| compound | symmetry | case | measured | theory | remark | highest Γ-point phonon frequency [cm-1] |
|---|---|---|---|---|---|---|
| TaNbSb₂ | Pmm2 | - | - | r2SCAN meta-GGA | without LO-TO splitting | 233 |
| anatase-type TaNO | - | +0.75% (001) biaxial strain | unstrained TaNO (P21/c): highest zone-centre phonon = 835 cm⁻¹ (powder, Raman at ambient conditions) | DFT (PBEsol) | without LO-TO splitting | 780 |
| MgZn3S2Te2 | Amm2 | - | - | DFT (PBEsol) | without LO-TO splitting | 333 |
| Ca₂PbBr₆ | C2/m | -1.2% (001) biaxial strain | - | r2SCAN+D3(BJ) | without LO-TO splitting | 234 |
| Ti₄HfRu | P4/mmm | - | - | HSE06 hybrid DFT | without LO-TO splitting | 330 |
| sodium peroxide | C2/m | - | NaO (P-62m): highest zone-centre phonon = 794 cm⁻¹ (powder, Raman) | DFT (PBEsol) | without LO-TO splitting | 850 |
| K₂TiTeO₆ | Fm-3m | - | - | SevenNet-0 (machine-learned potential) | without LO-TO splitting | 753 |
| Ba₅SrTe₂Se₄ | C2/m | - | - | DFT (PBEsol) | without LO-TO splitting | 150 |
| CsLi₂P | R-3m | - | - | PET-MAD-S 1.6 (machine-learned potential) | without LO-TO splitting | 462 |
| tungsten trioxide | P2₁/c | strained +2.4% in shear between [001] and [010] | - | HSE06 hybrid DFT | without LO-TO splitting | 1110 |
| magnesium hexafluorosilicate | R-3 | - | - | HSE03 | without LO-TO splitting | 730 |
| Sn₂GeSi₇ | R3m | - | - | PET-OMAD-S (machine-learned potential) | without LO-TO splitting | 469 |